DFT results

With r2SCAN, we obtain for ordered CdTe0.75S0.25 [#160] a G of 14 GPa and a Young's modulus of elasticity of 39 GPa.

Calculations on ScHfRuRh [F-43m] with r2SCAN yield a G of 83.8 GPa and a Young's modulus of elasticity of 217 GPa.

Calculations on HgSi8S [#160] with r²SCAN+rVV10 yield a G of 54 GPa and a Young's modulus of elasticity of 136 GPa.

Calculations on K4Ni3O6 [P1] with r²SCAN+U yield a G of 18 GPa and a Young's modulus of elasticity of 48 GPa.

With r2SCAN, we obtain for KNa8Ag4 [#139] a G of 8 GPa and a Young's modulus of elasticity of 21 GPa.

With r2SCAN, we obtain for Ag2HgSiSe2S2 [C2] a G of 14 GPa and a Young's modulus of elasticity of 39 GPa.

With r2SCAN, we obtain for orthorhombic ZnSb [Pbca] a G of 35 GPa and a Young's modulus of elasticity of 87 GPa. Measurements on it find a shear modulus of 32.16 GPa (single crystal, 300 K, Hill average of ultrasonic elastic constants) and a Young's modulus of 80.6 GPa (single crystal, 300 K, Hill average of ultrasonic elastic constants).

With PBEsol, we obtain for SrZnBi2 [I4/mmm] a G of 19 GPa and a Young's modulus of elasticity of 48 GPa.